First-principles data

cubic MgAg2Au [Fm-3m] by DFT (PBE) => enthalpy of formation -0.23 eV per atom
rhombohedral lanthanum ferrite, ferromagnetic order by DFT (PBE) => enthalpy of formation -2.35 eV per atom; vs lab value: LaFeO3 (Pnma): formation enthalpy -1351 kJ/mol (compiled experimental thermochemistry)
tetragonal HfNb2SnO8 [P-4m2] by DFT (PBE) => enthalpy of formation -2.46 eV per atom
orthorhombic RbKMnAs2 [Cmcm] by DFT (PBE) => enthalpy of formation -0.32 eV per atom
Hg3Te2S [P-3m1] by DFT (PBEsol) => enthalpy of formation -0.04 eV per atom
monoclinic Pd2V2GeSi3 [Pm] by PET-OMat-S (machine-learned potential) => enthalpy of formation -0.34 eV per atom
hexagonal Au2In [P63/mmc] by DFT (PBE) (remark: doubtful: it includes the strain energy of another functional's geometry) => enthalpy of formation -0.08 eV per atom
monoclinic MoRh5 [Cm] by DFT (PBEsol) => enthalpy of formation -0.11 eV per atom
GaB4N3P2 [R3m] by PET-OMAD-S (machine-learned potential) => enthalpy of formation -0.42 eV per atom
Sn2CGe [P-4m2] by DFT (PBE) => enthalpy of formation 0.63 eV per atom
GaB2N2P [Amm2] by r²SCAN+rVV10 => enthalpy of formation -0.31 eV per atom
Gd2Au2GaBi [P-6m2] by DFT (PBEsol) => enthalpy of formation -0.68 eV per atom
trigonal AuNiPdSn [P3m1] by DFT (PBEsol) => enthalpy of formation 0.13 eV per atom
rhombohedral Mg3Zn4O7 [R3m], R3m-ordered, unlike-pair fraction 29% by PBE+D3 => enthalpy of formation -2.01 eV per atom
Li4Cl3Br [P4/mmm] by DFT (PBEsol) => enthalpy of formation -1.55 eV per atom
Ca3Hf3Cd2C2 [P-4m2] by SCAN (remark: doubtful: it includes the strain energy of another functional's geometry) => enthalpy of formation -0.14 eV per atom
trigonal SnReSe4 [P-3m1] by RPBE (remark: doubtful: it includes the strain energy of another functional's geometry) => enthalpy of formation 0.08 eV per atom
tetragonal Sb2Sr2CaFe2O8 [I4/mmm] by PBE+D3(BJ) => enthalpy of formation -1.85 eV per atom
orthorhombic FePtNi6 [Cmcm] by DFT (PBEsol) => enthalpy of formation -0.06 eV per atom
rhombohedral HgZn2O3 [R3] by DFT-LDA (remark: doubtful: it includes the strain energy of another functional's geometry) => enthalpy of formation -1.20 eV per atom
cubic AlWCo4 [F-43m] by DFT (PBEsol) => enthalpy of formation -0.10 eV per atom
Ta3Cr3N4 [P4mm] by vdW-DF (remark: doubtful: it includes the strain energy of another functional's geometry) => enthalpy of formation -0.79 eV per atom
orthorhombic AlB5P6 [Amm2] by revTPSS (remark: doubtful: it includes the strain energy of another functional's geometry) => enthalpy of formation 0.15 eV per atom
trigonal InGaPSb [P3m1] by MACE-MPA-0 (machine-learned potential) => enthalpy of formation -0.10 eV per atom